Task: estimate the PBE+D2 result for a 2D sheet of 3R-molybdenum ditelluride (layer number N = 1).
Answer: conduction band minimum below the vacuum level 3.7 eV
In experiments on MoTe2 (P63/mmc), the electron affinity is 4.14 eV (film, 5.6 nm, UPS valence edge combined with the Tauc gap).

Task: estimate the LDA result for the (11-20) surface of alpha-LiGaO2 (R-3m) (4.3 Å film).
Answer: conduction band minimum below the vacuum level 3.7 eV

Q: What does vdW-DF-cx give for a (11-20)-oriented B2NP surface (R3m) (film 7.2 angstroms in thickness)?
A: The conduction band minimum below the vacuum level is 4.9 eV.

Q: What does PBEsol give for a (100)-oriented β-NaFeO2-type zinc germanium nitride surface (film 5.4 angstroms in thickness)?
A: The conduction band minimum below the vacuum level is 4.1 eV.

Q: What does PBEsol give for a 2D sheet of tungsten diselenide (WSe2)?
A: The conduction band minimum below the vacuum level is 3.5 eV.

Task: estimate the PBEsol+U result for a (100)-oriented surface of sodium lanthanum titanate (NaLaTi2O6) (I-42m) (film 5.5 angstroms in thickness).
Answer: conduction band minimum below the vacuum level 2.0 eV

Task: estimate the optB86b-vdW result for a sheet of SnPtS2Se2 (P2/m) (2 layers).
Answer: conduction band minimum below the vacuum level 4.9 eV

Q: What does PBEsol give for a (010)-oriented Rh2O3(II)-type indium oxide surface (film 11.1 angstroms in thickness)?
A: The conduction band minimum below the vacuum level is 6.1 eV.
Experiment gives In2O3 (Ia-3) an electron affinity of 4.45 eV.

Q: What does PBEsol give for the (11-20) surface of CdHgS2 (R3m) (10.5 Å film)?
A: The conduction band minimum below the vacuum level is 4.9 eV.

Q: What does PBEsol give for a (010)-oriented GeSi5 surface (Imm2) (film thickness: 5.8 Å, termination: H)?
A: The conduction band minimum below the vacuum level is 3.3 eV.

Q: What does HSEsol give for a (010)-oriented surface of hafnium titanate (HfTiO4) (P21/m) (film 5.8 angstroms in thickness)?
A: The conduction band minimum below the vacuum level is 3.0 eV.

Q: What does r2SCAN give for a 2D sheet of ScSbSTe2 (remark: doubtful)?
A: The conduction band minimum below the vacuum level is 3.2 eV.

Q: What does r2SCAN+D3(BJ)-ATM give for a (010)-oriented ScInN2 surface (Cm) (film 3.5 angstroms in thickness)?
A: The conduction band minimum below the vacuum level is 2.8 eV.

Q: What does LDA give for a (11-20)-oriented ZnHgCdS3 surface (P3m1) (film 4.1 angstroms in thickness)?
A: The conduction band minimum below the vacuum level is 4.2 eV.

Task: estimate the r2SCAN result for a (10-10)-oriented surface of gallium nitride (GaN) (film 5.5 angstroms in thickness).
Answer: conduction band minimum below the vacuum level 3.7 eV
Measurements on it find an electron affinity of 4.06 eV ((10-10) face, scanning tunnelling spectroscopy in vacuum).

Task: estimate the r2SCAN+D3(BJ) result for a sheet of InTe (R3m) (1 layer).
Answer: conduction band minimum below the vacuum level 3.8 eV